DFT results

1. half-Heusler MgCuSb [F-43m], +1.5% biaxial strain in the (001) plane: PET-MAD-S 1.6 (machine-learned potential) V/N 20 Å3/atom; vs experiment: unstrained MgCuSb (F-43m): volume = 19.55 Å³/atom (diffraction)
2. TaMnC [I-4m2]: PET-OMat-S (machine-learned potential) (remark: not the ground state) V/N 12 Å3/atom
3. CaHI [P6₃/mmc]: PBE0@PBE calculated bandgap energy 4.4 eV
4. PtSi [P4/nmm]: DFT-PBE V/N 15 Å3/atom; vs experiment: PtSi (Pnma): volume = 14.79 Å³/atom (diffraction)
5. ZrMoN₂ [P-3m1]: DFT-PBE near-Fermi-level density of states (DOS, window half-width ≈ 0.2 eV) 0.334 states/eV per atom, average electron speed at the Fermi level 3.490 10⁵ m/s
6. Mo₄Co₃Ni₅Sn₄ [P-43m]: SevenNet-0 (machine-learned potential) (remark: without LO-TO splitting) highest phonon wavenumber at q = 0 (without LO–TO splitting) 209 cm^-1
7. rock-salt ZrN [Fm-3m], +2% uniaxial strain along [110], other dimensions held: PET-OMAD-S (machine-learned potential) E_strain 5.604 meV atom⁻¹, uniaxial stress (+ tensile, − compressive) 7.547 GPa
8. Hf₃Ti₂Ge₃ [P6₃/mcm]: PET-OMat-S (machine-learned potential) arithmetic mean of the Voigt and Reuss shear moduli 76.87 GPa, E_VRH 193.0 GPa, elastic stiffness c11 250.8 GPa, elastic stiffness c12 118.6 GPa, elastic stiffness c13 48.64 GPa, elastic stiffness c33 255.4 GPa
9. ordered Sr₀.₅Ca₀.₅HfO₃ [P4/mmm]: B3LYP calculated bandgap energy 5.6 eV
10. Rb₂TiCl₄Br₂ [Imm2]: PET-OMAD-S (machine-learned potential) V/N 29 Å3/atom
11. L12 NbRu3 [Pm-3m]: DFT-PBE V/N 15 Å3/atom
12. In2GaAlSe6 [R3]: CHGNet 0.3.0 (machine-learned potential) V/N 24 Å3/atom
13. Zr₄C₃ [R-3m]: DFT-PBEsol heat of formation -0.8 eV/atom
14. B₆N₅As [R32]: rev-vdW-DF2 harmonic mean of the directional hole effective masses 0.441 m_e
15. TaW₆ [I4/mmm], +1.5% biaxial strain in the (001) plane, other dimensions held: DFT-PBE calculated bandgap energy 0.0 eV
16. AgCuO [Cmme], at 5 GPa: DFT-PBEsol longest O bond length in the first coordination shell 1.815 angstrom, change in cell volume -10.94 %